Cs2O3Zn2 (#12) by r2SCAN shifted to the HSE06 gap -> long-wavelength refractive index 1.89, high-frequency relative permittivity 3.58, index of refraction n for 589 nm light 1.94, long-wavelength Δn 0.050, refractive-index anisotropy at 589 nm 0.062, V-number 22
CaO4Sr (#5) by r2SCAN shifted to the HSE06 gap -> long-wavelength refractive index 1.73, high-frequency relative permittivity 2.99, index of refraction n for 589 nm light 1.75, long-wavelength Δn 0.185, refractive-index anisotropy at 589 nm 0.198, V-number 49
Na3HgF7 (Cm) by r2SCAN shifted to the HSE06 gap -> long-wavelength refractive index 2.19, high-frequency relative permittivity 4.79, index of refraction n for 589 nm light 2.00, long-wavelength Δn 0.660, refractive-index anisotropy at 589 nm 0.435, direct absorption onset at α = 1 μm⁻¹ 1.16 eV
Cl6Na2Os (#148) by r2SCAN+rVV10 shifted to the HSE06 gap -> long-wavelength refractive index 1.98, high-frequency relative permittivity 3.94, index of refraction n for 589 nm light 1.99, long-wavelength Δn 0.064, refractive-index anisotropy at 589 nm 0.355, direct absorption onset at α = 1 μm⁻¹ 1.66 eV
Ca3N4Np (#139) by r2SCAN shifted to the HSE06 gap -> long-wavelength refractive index 2.51, high-frequency relative permittivity 6.29, index of refraction n for 589 nm light 2.69, long-wavelength Δn 0.008, refractive-index anisotropy at 589 nm 0.115, direct absorption onset at α = 1 μm⁻¹ 3.10 eV
C9H8N2O6 (#2) by r2SCAN+rVV10 shifted to the HSE06 gap -> long-wavelength refractive index 1.81, high-frequency relative permittivity 3.26, index of refraction n for 589 nm light 1.89, long-wavelength Δn 0.427, refractive-index anisotropy at 589 nm 0.532, V-number 11
BiCl6InNa2 (#146) by r2SCAN shifted to the HSE06 gap with spin–orbit coupling -> long-wavelength refractive index 1.97, high-frequency relative permittivity 3.89, index of refraction n for 589 nm light 2.10, long-wavelength Δn 0.002, refractive-index anisotropy at 589 nm 0.007, direct absorption onset at α = 1 μm⁻¹ 2.71 eV
Br8CrNa3Tl3 (#12) by r2SCAN+U+rVV10 shifted to the HSE06 gap -> long-wavelength refractive index 1.85, high-frequency relative permittivity 3.44, index of refraction n for 589 nm light 1.90, long-wavelength Δn 0.085, refractive-index anisotropy at 589 nm 0.092, V-number 25
C13H13F2NO5 (#2) by r2SCAN+rVV10 shifted to the HSE06 gap -> long-wavelength refractive index 1.74, high-frequency relative permittivity 3.04, index of refraction n for 589 nm light 1.82, long-wavelength Δn 0.378, refractive-index anisotropy at 589 nm 0.512, V-number 11
Cl6DyIn2Tl (#146) by r2SCAN+rVV10 shifted to the HSE06 gap -> long-wavelength refractive index 2.02, high-frequency relative permittivity 4.07, index of refraction n for 589 nm light 2.10, long-wavelength Δn 0.026, refractive-index anisotropy at 589 nm 0.049, V-number 16
Cl4MnV (#74) by r2SCAN+U shifted to the HSE06 gap -> long-wavelength refractive index 1.82, high-frequency relative permittivity 3.30, index of refraction n for 589 nm light 1.85, long-wavelength Δn 0.011, refractive-index anisotropy at 589 nm 0.013, V-number 37
Cs2Mn(SO4)F3 (P21/c) by r2SCAN+U shifted to the HSE06 gap -> long-wavelength refractive index 1.57, high-frequency relative permittivity 2.46, index of refraction n for 589 nm light 1.59, long-wavelength Δn 0.050, refractive-index anisotropy at 589 nm 0.060, V-number 48
Ag6Br5F (#156) by r2SCAN+rVV10 shifted to the HSE06 gap -> long-wavelength refractive index 2.06, high-frequency relative permittivity 4.24, index of refraction n for 589 nm light 2.18, long-wavelength Δn 0.125, refractive-index anisotropy at 589 nm 0.212, direct absorption onset at α = 1 μm⁻¹ 2.30 eV
FeO8S2Tl (#148) by r2SCAN+U shifted to the HSE06 gap -> long-wavelength refractive index 1.81, high-frequency relative permittivity 3.29, index of refraction n for 589 nm light 1.87, long-wavelength Δn 0.002, refractive-index anisotropy at 589 nm 0.004, V-number 16
Mn3O8Te (#12) by r2SCAN+U+rVV10 shifted to the HSE06 gap -> long-wavelength refractive index 2.35, high-frequency relative permittivity 5.52, index of refraction n for 589 nm light 2.59, long-wavelength Δn 0.289, refractive-index anisotropy at 589 nm 0.384, direct absorption onset at α = 1 μm⁻¹ 2.31 eV
TlYSiS4 (P21/m) by r2SCAN+rVV10 shifted to the HSE06 gap -> long-wavelength refractive index 2.39, high-frequency relative permittivity 5.72, index of refraction n for 589 nm light 2.50, long-wavelength Δn 0.063, refractive-index anisotropy at 589 nm 0.073, V-number 17
C7H12Ag3N3O6S (P-1) by r2SCAN+rVV10 shifted to the HSE06 gap -> long-wavelength refractive index 1.87, high-frequency relative permittivity 3.50, index of refraction n for 589 nm light 1.93, long-wavelength Δn 0.300, refractive-index anisotropy at 589 nm 0.354, V-number 20
CeGaKS4 (#11) by r2SCAN+rVV10 shifted to the HSE06 gap -> long-wavelength refractive index 2.66, high-frequency relative permittivity 7.07, index of refraction n for 589 nm light 2.91, long-wavelength Δn 0.373, refractive-index anisotropy at 589 nm 0.404, direct absorption onset at α = 1 μm⁻¹ 1.27 eV
ClP3Zn2 (#15) by r2SCAN shifted to the HSE06 gap -> long-wavelength refractive index 2.74, high-frequency relative permittivity 7.49, index of refraction n for 589 nm light 2.96, long-wavelength Δn 0.166, refractive-index anisotropy at 589 nm 0.248, direct absorption onset at α = 1 μm⁻¹ 3.00 eV
As2Na8S (#12) by r2SCAN shifted to the HSE06 gap -> long-wavelength refractive index 2.51, high-frequency relative permittivity 6.31, index of refraction n for 589 nm light 2.78, long-wavelength Δn 0.080, refractive-index anisotropy at 589 nm 0.273, direct absorption onset at α = 1 μm⁻¹ 1.14 eV
Pb5RaS6 (#12) by r2SCAN shifted to the HSE06 gap with spin–orbit coupling -> long-wavelength refractive index 3.46, high-frequency relative permittivity 12.0, index of refraction n for 589 nm light 4.24, long-wavelength Δn 0.062, refractive-index anisotropy at 589 nm 0.210, direct absorption onset at α = 1 μm⁻¹ 1.33 eV
C13H9N3O6S4 (P-1) by r2SCAN+rVV10 shifted to the HSE06 gap -> long-wavelength refractive index 2.27, high-frequency relative permittivity 5.16, index of refraction n for 589 nm light 1.98, long-wavelength Δn 0.179, refractive-index anisotropy at 589 nm 0.997, direct absorption onset at α = 1 μm⁻¹ 0.90 eV
Rb2C3O3N3H (#63) by r2SCAN shifted to the HSE06 gap -> long-wavelength refractive index 1.67, high-frequency relative permittivity 2.79, index of refraction n for 589 nm light 1.69, long-wavelength Δn 0.292, refractive-index anisotropy at 589 nm 0.317, V-number 40
CrKO7P2 (#14) by r2SCAN+U shifted to the HSE06 gap -> long-wavelength refractive index 1.64, high-frequency relative permittivity 2.70, index of refraction n for 589 nm light 1.66, long-wavelength Δn 0.022, refractive-index anisotropy at 589 nm 0.025, V-number 55
rubidium permanganate (#62) by r2SCAN shifted to the HSE06 gap -> long-wavelength refractive index 2.01, high-frequency relative permittivity 4.04, index of refraction n for 589 nm light 2.14, long-wavelength Δn 0.009, refractive-index anisotropy at 589 nm 0.008, V-number 9.0
MnO6Si2Zn (#15) by r2SCAN+U shifted to the HSE06 gap -> long-wavelength refractive index 1.69, high-frequency relative permittivity 2.87, index of refraction n for 589 nm light 1.71, long-wavelength Δn 0.040, refractive-index anisotropy at 589 nm 0.042, V-number 60
Tl4SnS3 (P4/ncc) by r2SCAN+rVV10 shifted to the HSE06 gap -> long-wavelength refractive index 3.46, high-frequency relative permittivity 11.9, index of refraction n for 589 nm light 4.21, long-wavelength Δn 0.195, refractive-index anisotropy at 589 nm 0.379, direct absorption onset at α = 1 μm⁻¹ 1.48 eV
Ag2Cl8SrZr (#2) by r2SCAN+rVV10 shifted to the HSE06 gap -> long-wavelength refractive index 1.88, high-frequency relative permittivity 3.54, index of refraction n for 589 nm light 1.93, long-wavelength Δn 0.077, refractive-index anisotropy at 589 nm 0.097, V-number 21
Ac2H2SeTe (#164) by r2SCAN shifted to the HSE06 gap -> long-wavelength refractive index 2.58, high-frequency relative permittivity 6.68, index of refraction n for 589 nm light 2.76, long-wavelength Δn 0.030, refractive-index anisotropy at 589 nm 0.035, V-number 12
dibismuth tritelluride (#12) by r2SCAN+rVV10 shifted to the HSE06 gap -> long-wavelength refractive index 4.59, high-frequency relative permittivity 21.1, index of refraction n for 589 nm light 5.99, long-wavelength Δn 0.243, refractive-index anisotropy at 589 nm 2.651, direct absorption onset at α = 1 μm⁻¹ 1.21 eV; vs measured: Bi2Te3 (R-3m): refractive index 9.2 (single crystal, at 11000 nm, 118 K, infrared), electronic permittivity 50 (along c)
Ra2CuO2Cl (R-3m) by r2SCAN+rVV10 shifted to the HSE06 gap -> long-wavelength refractive index 1.84, high-frequency relative permittivity 3.37, index of refraction n for 589 nm light 1.88, long-wavelength Δn 0.057, refractive-index anisotropy at 589 nm 0.072, V-number 23
C12H7CuN6O2 (#4) by r2SCAN+rVV10 shifted to the HSE06 gap -> long-wavelength refractive index 1.92, high-frequency relative permittivity 3.68, index of refraction n for 589 nm light 2.22, long-wavelength Δn 0.077, refractive-index anisotropy at 589 nm 0.368, direct absorption onset at α = 1 μm⁻¹ 2.47 eV